DFT results

Calculations on Mn2Hf3MoN3 [Cmme] with r2SCAN yield a net magnetization of 0.00 Bohr magnetons per atom.
Calculations on Al(AsF6)F2 [C2/m] with diffusion Monte Carlo on cohesion (with LDA's fixed nodes) yield a DMC cohesive energy of 4.23 eV/atom.
With r2SCAN, we obtain for Co2Pd5Pt2Sn [Cmmm] a mean atomic volume of 14.9 A^3/atom.
Experiment gives AlPO4 (P3121) a volume of 12.89 Å³/atom (diffraction). With r2SCAN, we obtain for AlPO4 [P-4m2] a mean atomic volume of 10.4 A^3/atom.
With r2SCAN+rVV10, we obtain for Mg3O2(SeO3) [R-3m] an enthalpy of formation of -2.02 eV/atom.
Calculations on the (112) facet of LaTcO2N [Pnma] with r2SCAN yield a γ_surf of 1.16 J/m^2.
With r2SCAN+rVV10, we obtain for BiGeTe3 [R-3] a theoretical density of 6.51 g/cm^3, an energy relative to the most stable decomposition products of -30 meV per atom and an atomization energy per atom of 3.02 eV/atom.
With r2SCAN+rVV10, we obtain for ZnIn2Te4 [I-4] a mean atomic volume of 33.4 A^3/atom.
With PBEsol+DMFT at 600 K with a fixed double counting, paramagnetic, we obtain for Rb2Na2InTi4SbTe8 [Cm] (double counting: fixed, kelvin: 600) a DMFT-calculated electronic gap of the paramagnet of 0.0 eV, a m*/m_DFT from DMFT of 2.30, a DMFT Sommerfeld coefficient per mole of formula units of 168.7 mJ/(mol K²), a max. long-lived local moment mz (DMFT, PM phase) of 1.00 μ_B and a largest equal-time local moment ⟨m_z²⟩^(1/2) from dynamical mean-field theory (DMFT) of 1.71 μ_B.
Calculations on MgScN [P4/nmm] with r2SCAN yield a mean atomic volume of 15.1 A^3/atom.
With r2SCAN, we obtain for Nb3In6Si [P-42_1m] a theoretical density of 7.57 g/cm^3, an energy relative to the most stable decomposition products of 126 meV per atom, an atomization energy per atom of 3.97 eV/atom and a DOS at EF of 0.55 per eV per atom.
Calculations on Cu29MgO24(AsO4)4 [P-1] with r2SCAN yield an enthalpy of formation of -0.92 eV/atom.